Computed values

According to AM05, La2CoNi [P-3m1] (1 + 1 superlattice) has a density of electronic states g(E) within roughly 0.4 eV on either side of the Fermi level of 0.801 states/eV per atom.

At the rSCAN level, tetragonal Li2SrO2 [I4_1/amd] shows a conduction-band effective mass of 0.47 mₑ.

At the DFT (r2SCAN) level, orthorhombic Hg2ZnSSe2 [Cmc2_1] shows a formation energy from the elements of -0.44 eV/atom.

At the hybrid DFT (HSE06) level, trigonal ordered K0.5Na0.5CuTe [P-3m1] shows a directionally averaged hole effective mass (harmonic mean) of 0.247 mₑ.

At the PET-OMAD-S (machine-learned potential) level, Ba2Ca2SeSTe2 [P-1] (2 + 2 superlattice) shows a G_Hill of 23.45 GPa, a VRH Young's modulus of 58.85 GPa, a VRH Poisson's ratio of 0.255, a longitudinal wave speed cL in a polycrystal of 3.911 km/s, a polycrystalline transverse sound velocity of 2.243 km/s and a Debye temperature from elastic wave velocities of 233.4 K.

According to DFT (r2SCAN), cubic Al2Ni [Fm-3m] has a V/N of 14.9 Å3/atom.

When TiCdO3 (Pna21) is measured, the volume is 11.03 Å³/atom (diffraction). According to hybrid DFT (HSE06), rhombohedral TiCdO3 [R3c] has a V/N of 11.3 Å3/atom.

According to DFT (PBEsol), monoclinic PtNiGe4 [P2/m] (1 + 1 superlattice) has a computed bandgap of 0.00 eV.

According to PET-OMat-S (machine-learned potential), tetragonal ordered ZnS0.5Te0.25Se0.25 [I-4] (1 + 1 superlattice) has a bulk modulus B of 57 GPa.

According to rMS-RPBEl, trigonal TaZrC2 [P-3m1] (3 + 3 superlattice) has a V/N of 12.0 Å3/atom.

Experiment gives TiBaO3 (P4mm) a volume of 12.86 Å³/atom (diffraction). According to MS-PBEl, tetragonal TiBaO3 has a V/N of 13.1 Å3/atom.

According to DFT (r2SCAN), rhombohedral ordered PbCd0.5Hg0.5S1.5Se0.5 [R3m] (1 + 1 superlattice) has a formation energy from the elements of -0.51 eV/atom.

At the SevenNet-0 (machine-learned potential) level, monoclinic In2Al2CuNiCo2 [Pm] (2 + 2 superlattice) shows a formation energy from the elements of -0.24 eV/atom.

According to hybrid DFT (HSE06), MnNiSeS [Pmm2] (1 + 1 superlattice) has a density of electronic states g(E) within roughly 0.4 eV on either side of the Fermi level of 0.328 states/eV per atom.

According to TASK, trigonal ordered Sr0.5Ca0.5AgP [P-3m1] (remark: doubtful) has a conduction-band effective mass of 0.40 mₑ.

According to PET-OMat-S (machine-learned potential), AgCu [Cmmm] has a V/N of 14.8 Å3/atom.